According to PBEsol, the Pd3PtTe8 (10-10) surface [No. 164] (slab thickness = 10.5 Å) has an electronic density of states near the Fermi level (within about 0.2 eV) of 0.336 states/eV per atom.

At the r²SCAN level, a Sb substitutional on Bi (Sb_Bi) (next to 6 Hf) in Bi2TiHf3P2 [No. 156] (sublattice concentration 1/8) shows a lattice constant a of 3.795 Å, a unit-cell parameter c of 13.19 Å, an average distance from the dopant site to its 6 nearest neighbors of 2.949 Å and an atomic volume change ΔΩ/Ω0 of -0.452 %.

At the rev-vdW-DF2 level, Sn6InCu3Au2 [No. 148] shows an electronic density of states near the Fermi level (within about 0.4 eV) of 0.383 states/eV per atom.

According to vdW-DF-cx, the Sn4AuPd2 (110) surface [No. 12] (slab thickness = 7.5 Å) has a vacuum work function of 4.25 eV.

At the HSE06 level, the CoTa4Si (101) surface [No. 124] (slab thickness = 3.9 Å) (remark: doubtful: it includes the strain energy of another functional's geometry) shows a specific surface energy of 2.86 J m-2.

At the PBEsol+DMFT level, TaTi2Ge2 [No. 127] shows a calculated electronic band gap of 0.00 eV.

At the PBEsol level, the AlGa4P3Sb2 (010) surface [No. 8] (slab thickness = 6.1 Å) shows a specific surface energy of 0.73 J m-2.

At the LAK level, Ag2CdBr4 [Fmm2] shows a calculated electronic band gap of 2.29 eV.

At the PBEsol level, InRh2P [No. 59] (remark: without LO-TO splitting) shows a top zone-centre optical mode of 427 cm^-1.

According to HSE06, Mn2TaB4 [No. 71] has an electronic density of states near the Fermi level (within about 0.4 eV) of 0.196 states/eV per atom, an electron spin polarization in an energy window around EF of 7.06 % and a maximum local spin moment of 2.804 Bohr magnetons.

According to LDA, NiNaAsO4 [No. 2] has a maximum local spin moment of 1.543 Bohr magnetons.

At the GAM level, BiGaZr6 [No. 200] shows an electronic density of states near the Fermi level (within about 0.4 eV) of 1.250 states/eV per atom.

According to r²SCAN, the In4GeS3 (100) surface [No. 139] (slab thickness = 8.4 Å) has an electronic density of states near the Fermi level (within about 0.2 eV) of 0.245 states/eV per atom.

At the r2SCAN+SOC level, GaRu2P [No. 123] shows an electronic density of states near the Fermi level (within about 0.4 eV) of 0.238 states/eV per atom.

At the r²SCAN level, CuNiCo4 [No. 156] shows a lowest zone-centre optic mode frequency (negative when imaginary) of 64.79 cm^-1.

According to r²SCAN, the (010) surface of YHOSe [P21/m] (5.9 Å film) has an electron affinity (EA) of 2.23 eV.

According to r²SCAN, K2B2Se7 [P-1] has a calculated largest spacing between adjacent energy levels near the Fermi level of 2.026 eV and a calculated occupied-unoccupied gap of 2.026 eV.

At the HISS level, a 2D form of ordered SnS0.5Se1.5 [No. 8] (1-layer slab) shows a calculated electronic band gap of 1.81 eV.

At the r²SCAN level, PdMg4Ba [No. 51] shows an electronic density of states near the Fermi level (within about 0.4 eV) of 0.568 states/eV per atom.

At the mBEEF level, MgCa4Te4S [No. 71] (remark: doubtful: the cell and its end members may not have kept one structure) shows a mixing energy relative to Ca4MgS5 and Ca4MgTe5 in the Immm structure of 31.22 meV/atom.

According to HSE12s, a Bi substitutional on Ge (Bi_Ge) in Rh7Sc4Ge6 [No. 229] (with 8.33% bismuth) has an electronic density of states near the Fermi level (within about 0.4 eV) of 0.320 states/eV per atom.

According to PBEsol, Fe2CoSe4 [No. 12] has a lattice constant a of 11.76 Å, a b lattice parameter of 3.467 Å, a unit-cell parameter c of 5.918 Å, a density of 7.555 g/cm3, a ⟨dNN⟩ of 2.345 Å and a conventional unit-cell parameter β of 117.5 °. Experiment gives it b = 3.53 Å (X-ray diffraction, on the paper's own axes).

At the PBEsol level, the (010) surface of TiV4Cr [C2/m] (10.4 Å film) shows a vacuum work function of 4.70 eV.

According to r2SCAN+D3(BJ)+SOC, the AgYMg2 (110) surface [No. 216] (slab thickness = 7.4 Å) has an electronic density of states near the Fermi level (within about 0.2 eV) of 0.781 states/eV per atom.